Computed values

[r2SCAN+rVV10] ZnBiLaO₄ in P2₁/c: cell volume per atom = 15.7 Å³/atom
[r2SCAN meta-GGA] PdNi in P6̄m2: cell volume per atom = 13.1 Å³/atom
[r2SCAN meta-GGA] RhFeYSi₂ in P4/nmm: cell volume per atom = 15.9 Å³/atom
[r2SCAN+U+rVV10] Sc₂NiSbO₆ in R3̄: cell volume per atom = 12.4 Å³/atom
[r2SCAN meta-GGA] KFeS2 in C2/c: cell volume per atom = 25.0 Å³/atom; vs measured: volume = 24.80 Å³/atom (diffraction)
[r2SCAN meta-GGA] Ta8Fe16Zn3Ge5 in P4/mmm: cell volume per atom = 13.2 Å³/atom
[r2SCAN+U] CrPtYO₅ in I4/mmm: cell volume per atom = 14.7 Å³/atom
[r2SCAN meta-GGA] InLi₄O₂ in P3m1: cell volume per atom = 11.1 Å³/atom
[r2SCAN+U] TiO in R-3: cell volume per atom = 11.1 Å³/atom; vs measured: TiO (Fm-3m): volume = 9.11 Å³/atom (diffraction)
[r2SCAN meta-GGA] SnGaCa₂N₃ in P2₁/m: cell volume per atom = 15.6 Å³/atom
[r2SCAN+rVV10] Zn₃Mn₂Sb₄ in P3m1: cell volume per atom = 22.9 Å³/atom
[r2SCAN+rVV10] Y₂CaTe₄ in Fd3̄m: cell volume per atom = 37.9 Å³/atom
[r2SCAN meta-GGA] double perovskite TaAlSr₂O₆: cell volume per atom = 11.8 Å³/atom
[r2SCAN meta-GGA] CuCr₂V in P4/mmm: cell volume per atom = 13.3 Å³/atom
[r2SCAN meta-GGA] K₂CsSi₂NH₄F₂₀ in P2₁: cell volume per atom = 14.4 Å³/atom
[r2SCAN meta-GGA] CaSiF₆ in R3̄: cell volume per atom = 13.5 Å³/atom
[r2SCAN0] BeLi₂Cl₄ in Fd3̄m: cell volume per atom = 17.4 Å³/atom
[r2SCAN meta-GGA] Y2PtO5 in C2/m: cell volume per atom = 13.6 Å³/atom
[r2SCAN meta-GGA] Ga₃TiSi₂ in Cmc2₁: cell volume per atom = 16.4 Å³/atom
[r2SCAN+rVV10] NbLaF₇ in P2₁/c: cell volume per atom = 12.7 Å³/atom
[r2SCAN+rVV10] NbRuWTe6 in P21: cell volume per atom = 26.3 Å³/atom
[r2SCAN+rVV10] Ga2Sn2O3 in P-3: cell volume per atom = 18.0 Å³/atom
[r2SCAN+rVV10] Hf4S5 in Amm2, no spin: cell volume per atom = 18.4 Å³/atom
[r2SCAN+rVV10] ZrMoO5 in P21/c: cell volume per atom = 12.2 Å³/atom